First-principles data

WZrC2 in P-6m2, no. 187, (0001) plane strained biaxially by +2%
functional: PET-OMat-S (machine-learned potential)
min. optical phonon freq. at Γ (imag. as negative): 128.5 1/cm

GaInNSb in Pm, no. 6
functional: DFT-PBEsol
formation energy: 0.1 eV atom⁻¹

CaSrTi2O6 in Amm2
functional: DFT-PBEsol
remark: without LO-TO splitting
highest phonon wavenumber at q = 0 (without LO–TO splitting): 777 1/cm

Ge2N2O in Imm2, no. 44, +3% uniaxial strain parallel to [010]
functional: DFT-PBE
average volume per atom: 15 Å³/atom
experiment: unstrained Ge2N2O (Cmc21): volume = 13.68 Å³/atom (diffraction)

Pt, (111) plane strained biaxially by -1.2%
functional: LAK
average volume per atom: 16 Å³/atom
experiment: unstrained Pt (Fm-3m): volume = 15.09 Å³/atom (diffraction)

alpha-quartz GeO2 in P3221
functional: PBE+D3
theoretical band gap Eg: 3.4 eV
experiment: band gap = 6.6 eV (hexagonal, quartz type)

GaAuS2 in P3m1, no. 156
functional: DFT-PBE
average volume per atom: 22 Å³/atom

Si7C9 in Pmm2, no. 25
functional: r2SCAN+rVV10
lattice parameter along the a axis: 6.129 Å
unit-cell edge length b: 6.489 Å
cell length c: 5.337 Å
calculated density: 2.384 g/cm³
mean NN distance: 1.686 Å
minimum first-shell distance around C: 1.508 Å

CdCoTi2O6 in Pmc21
functional: PBE+U
lattice parameter along the a axis: 7.597 Å
unit-cell edge length b: 5.318 Å
cell length c: 5.367 Å

cubic SrTiO3 in Pm-3m, on the lattice of CaTiO3
functional: hybrid DFT (HSE06)
theoretical band gap Eg: 3.4 eV
experiment: unstrained SrTiO3 (Pm-3m): band gap = 3.2 eV (bulk)

Al5Mg2 in I4/mmm, no. 139, -2.4% uniaxial strain parallel to [110]
functional: WC
D(E) averaged from about 0.2 eV below to about 0.2 eV above EF: 0.391 states/eV per atom

Hf3SnO8 in Pmm2
functional: HSE03
theoretical minimum direct band gap: 4.214 eV